Q: What does r²SCAN give for As2 Ga3 P1 (No. 119)?
A: The unit-cell parameter a is 3.958 Å, the lattice parameter c is 16.76 Å, the crystal density is 4.933 g/cc and the average nearest-neighbour interatomic distance is 2.413 Å.

As measured, unstrained ZnTiO3 (R-3) has a band gap of 3.1 eV.
Task: estimate the GGA-PBEsol result for LN-type zinc metatitanate (+3% (0001) biaxial strain, out-of-plane dimension fixed).
Answer: calculated VBM–CBM gap 2.9 eV

Q: What does r²SCAN give for Au1 Bi1 Rb2 (No. 63)?
A: The mean atomic volume is 40 Å3/atom.

Q: What does GGA-PBEsol give for Ca1 Cd2 Cs2 Se4 (No. 12) (-1% isotropic strain within the (010) plane)?
A: The calculated VBM–CBM gap is 1.5 eV.

Q: What does rev-vdW-DF2 give for Cl1 Si2 (No. 166) (remark: without LO-TO splitting)?
A: The highest optical phonon frequency at Γ is 564 1/cm.

Q: What does HSE give for Cr1 Ru1 Ta1 V1 (No. 99)?
A: The mean atomic volume is 14 Å3/atom.

Task: estimate the LDA result for Cs3PS3 (R3m) (+1.5% uniaxial strain along [1-100], other dimensions held).
Answer: calculated minimum direct band gap 2.333 eV

In the lab, unstrained MgSiN2 (wurtzite-type superstructure, orthorhombic, Pna21) shows a band gap of 5.6 eV (powder, X-ray absorption and emission spectroscopy).
Task: estimate the GGA-PBEsol result for orthorhombic magnesium silicon nitride (ε_[100] = -1.2%, uniaxial).
Answer: calculated VBM–CBM gap 4.1 eV

Task: estimate the MACE-MPA-0 (machine-learned potential) result for Bi2 Ga1 In1 O8 (No. 2).
Answer: formation enthalpy -1.3 eV per atom

Task: estimate the HSE result for Cs2 F4 Sr1 (No. 139) (+0.5% isotropic strain within the (001) plane).
Answer: calculated minimum direct band gap 7.609 eV, strain energy 0.242 meV per atom and mean biaxial stress (tension positive) 0.318 GPa

When unstrained Fe3Ga (Fm-3m) is measured, the ordered moment is 1.5 μB (for Fe, 298 K, site A).
Task: estimate the GGA-PBEsol result for L12 Fe₃Ga (-2% isotropic strain within the (001) plane).
Answer: N(E) within ~0.2 eV of E_F 0.571 states/eV per atom, Fermi-surface average of v_F 2.681 10⁵ m/s, degree of spin polarisation around E_F -5.08 %, maximum atom-resolved spin moment 2.338 μ_B, strain energy 4.472 meV per atom and mean biaxial stress (tension positive) -3.501 GPa

Q: What does r2SCAN+rVV10 give for Ca1 O4 V2 (No. 227)?
A: The formation enthalpy is -2.8 eV per atom.

Task: estimate the GGA-PBEsol result for Cd5S2Se3 (R3m) (+1% biaxial strain in the (0001) plane).
Answer: strain energy 1.498 meV per atom and mean biaxial stress (tension positive) 0.895 GPa

Task: estimate the r²SCAN result for C1 Ge1 Si6 (No. 8).
Answer: mean atomic volume 18 Å3/atom

Q: What does LDA give for Hf2 S3 Se3 Sn1 (No. 156) (+1.5% isotropic strain within the (0001) plane)?
A: The strain energy is 4.060 meV per atom and the mean biaxial stress (tension positive) is 2.099 GPa.

Task: estimate the rev-vdW-DF2 result for As4 Cd1 W1 Zn2 (No. 121).
Answer: mean atomic volume 25 Å3/atom

Q: What does r2SCAN+SOC give for LiVF6 (Fm-3m)?
A: The mean atomic volume is 14 Å3/atom.

Q: What does GGA-PBEsol give for Ga1 N1 Ti2 (No. 166)?
A: The direction-averaged ρλ is 15.93 10⁻¹⁶ Ω m², the basal-plane resistivity scaling figure of merit (ρ_0λ) is 16.42 10⁻¹⁶ Ω m², the ρλ along the c-axis is 15.04 10⁻¹⁶ Ω m², the isotropic Poisson ratio (VRH) is 0.245, the isotropic aggregate V_P is 7.204 km s⁻¹ and the polycrystalline transverse sound velocity is 4.186 km s⁻¹.

Q: What does GGA-PBEsol give for YBiO4 (P2/c)?
A: The calculated VBM–CBM gap is 0.7 eV.

Task: estimate the HSE result for Al4 B1 P5 (No. 160).
Answer: calculated VBM–CBM gap 1.9 eV

Task: estimate the r²SCAN result for Ge1 Mg2 P4 Pb1 (No. 82).
Answer: mean atomic volume 24 Å3/atom

Task: estimate the vdW-DF-cx result for Hf1 S6 Ti2 (No. 162) (-0.5% isotropic strain within the (0001) plane) (remark: without LO-TO splitting).
Answer: highest optical phonon frequency at Γ 352 1/cm

Q: What does HSE give for NiAs-type RhBi (P63/mmc) (remark: without LO-TO splitting)?
A: The highest optical phonon frequency at Γ is 220 1/cm.

Q: What does MS-PBEl give for In1 O4 W1 (No. 65) (+2% isotropic strain within the (001) plane)?
A: The N(E) within ~0.2 eV of E_F is 0.197 states/eV per atom, the strain energy is 8.404 meV per atom and the mean biaxial stress (tension positive) is 5.771 GPa.

Q: What does PET-OMAD-S (machine-learned potential) give for Pb1 Se2 Sn1 (No. 123) (-1.6% isotropic strain within the (001) plane)?
A: The strain energy is 6.201 meV per atom and the mean biaxial stress (tension positive) is -2.389 GPa.

Q: What does vdW-DF-cx give for Au1 Ga1 Te2 (No. 1)?
A: The mean atomic volume is 27 Å3/atom.

Task: estimate the GGA-PBEsol result for Ca2ScTaO6 (I4/m) (remark: doubtful).
Answer: low-frequency dielectric constant 181

In experiments on GaN (P63mc), the electronic permittivity is 5.35 (wurtzite, high-frequency) and the refractive index is 2.3 (wurtzite, at 1550 nm).
Task: estimate the r²SCAN result for gallium nitride.
Answer: lowest ω_opt(Γ) (< 0 if imaginary) 142.6 1/cm, average high-frequency dielectric constant 5.424, mean long-wavelength refractive index 2.329 and birefringence (n_e − n_o) 0.035

Q: What does LDA give for CdSnPSb (I212121)?
A: The mean atomic volume is 28 Å3/atom.

Experiment gives unstrained BaBiO3 (R-3) a volume of 16.58 Å³/atom (diffraction).
Q: What does optB88-vdW give for rhombohedral barium bismuthate (No. 148) (ε_[0001] = +0.8%, uniaxial)?
A: The mean atomic volume is 17 Å3/atom.

Q: What does rSCAN give for Cu1 Ni1 P2 Y1 (No. 119) (in the CaCuNiP₂ lattice)?
A: The N(E) within ~0.2 eV of E_F is 0.420 states/eV per atom.

Q: What does AM05 give for C4 Ta1 Ti4 V3 (No. 160)?
A: The N(E) within ~0.4 eV of E_F is 0.834 states/eV per atom.